zinc-blende CdTe (space group F-43m) by HSE06@PBE -> calculated smallest direct gap 1.443 eV; vs experimental value: band gap 1.45 eV (298 K)
Hg₅PbS₃Se₃ (space group Cm) by r²SCAN0 -> calculated smallest direct gap 1.560 eV
As₂Ge₂Te₅ (space group P-3m1), ε_biax = +1.2% in the (0001) plane by HSEsol -> calculated smallest direct gap 0.639 eV
GeHf₂O₈Ti (space group Cm), biaxially strained by +1% in the (001) plane, cell otherwise fixed by GGA-PBEsol -> calculated smallest direct gap 3.018 eV
MgO₂Sn (space group Pm) by HSE06@PBE -> calculated smallest direct gap 2.533 eV
TiSiO4 (space group Cmmm), +2% uniaxial strain along [001] by PBE0 -> calculated smallest direct gap 3.351 eV
Ga₂InP₃ (space group Cm) by GGA-PBE -> calculated smallest direct gap 0.766 eV
Ga2AlN3 (space group P3m1) by HSE06@PBE -> calculated smallest direct gap 3.839 eV; vs experimental value: Ga2AlN3 (alloy, P63mc): band gap 4.09 eV (film, photoluminescence peak)
LaO₃Y (space group P3m1) by GW (G0W0@PBE) -> calculated smallest direct gap 6.123 eV
BaO₆SrTi₂ (space group Amm2) by GGA-PBEsol -> calculated smallest direct gap 1.994 eV; vs experimental value: BaO6SrTi2 (alloy, Pm-3m): smallest direct gap 3.96 eV (film, optical transmittance)
MoO₁₂Y₆ (space group R-3) by HSE06@PBE -> calculated smallest direct gap 4.300 eV
S₃SeW₂, two-dimensional crystal by GGA-PBE -> calculated smallest direct gap 1.736 eV